Computed values

## trigonal SrInPuCl6 [P-31c]
HSE06 hybrid DFT results
calculated band gap: 3.24 eV

## orthorhombic Ba6AgZn5 [Cmmm]
r2SCAN meta-GGA results
resistivity times mean free path along worst axis: 20.6 ×10⁻¹⁶ Ω m²

## trigonal Cs3Ag2SrBr9 [P-3m1]
r2SCAN+rVV10 results
interband ε2 (0.5 eV): 21
interband ε2 (0.75 eV): 11
interband ε2 (1 eV): 4.9
interband ε2 (1.25 eV): 1.4
interband ε2 (1.5 eV): 1.5
interband ε2 (2 eV): 2.5

## orthorhombic Mg2InNbN4 [Pmn21]
r2SCAN meta-GGA results
electrons per atom (filled shells, N 2p): 4.4
band centre from the valence band top (filled shells, N 2p): -1.58 eV

## Li2CrPoO6 [R3]
r2SCAN meta-GGA results
calculated least direct gap: 1.77 eV
calculated band gap with spin-orbit coupling: 1.60 eV

## cubic YPtAgAu [F-43m]
r2SCAN meta-GGA results
electrons per atom (filled shells, Y 4d): 2.1
band centre from the Fermi level (filled shells, Y 4d): -3.14 eV
electrons per atom (filled shells, Pt 5d): 9.2
band centre from the Fermi level (filled shells, Pt 5d): -2.65 eV
electrons per atom (filled shells, Ag 4d): 9.8
band centre from the Fermi level (filled shells, Ag 4d): -4.62 eV

## tetragonal Ir2PdGa3 [P4/mmm]
r2SCAN meta-GGA results
field gradient Vzz (Pd): 3.76 ×10²¹ V/m²
field gradient's asymmetry (Pd): 0.00
quadrupole coupling size (Pd): 59.9 MHz
highest NQR line (Pd): 18.0 MHz

## monoclinic K5NpO6 [C2/m]
HSE06 hybrid DFT results
calculated least direct gap: 3.37 eV
calculated band gap with spin-orbit coupling: 2.96 eV
calculated least direct gap with spin-orbit coupling: 2.97 eV

## tetragonal RbTlCaBr4 [I4mm]
r2SCAN+rVV10 results
hole mass (in the ab plane): 6.1 m_e
hole mass (along c): 2.0 m_e

## LaScAs [P4/nmm]
r2SCAN+rVV10 results
wavelength (dip in reflectance): 470 nm
reflectance (dip in reflectance): 32 %

## orthorhombic LiZn2ReN4 [Pmn21]
r2SCAN meta-GGA results
hole mass (along b): 0.91 m_e
hole mass (along c): 2.2 m_e
hole mass (along a): 2.3 m_e

## rhombohedral CdI2 [R-3m]
r2SCAN+rVV10 results
volume: 35.9 Å³ per atom
measured: CdI2 (P3m1): volume = 35.47 Å³/atom (diffraction)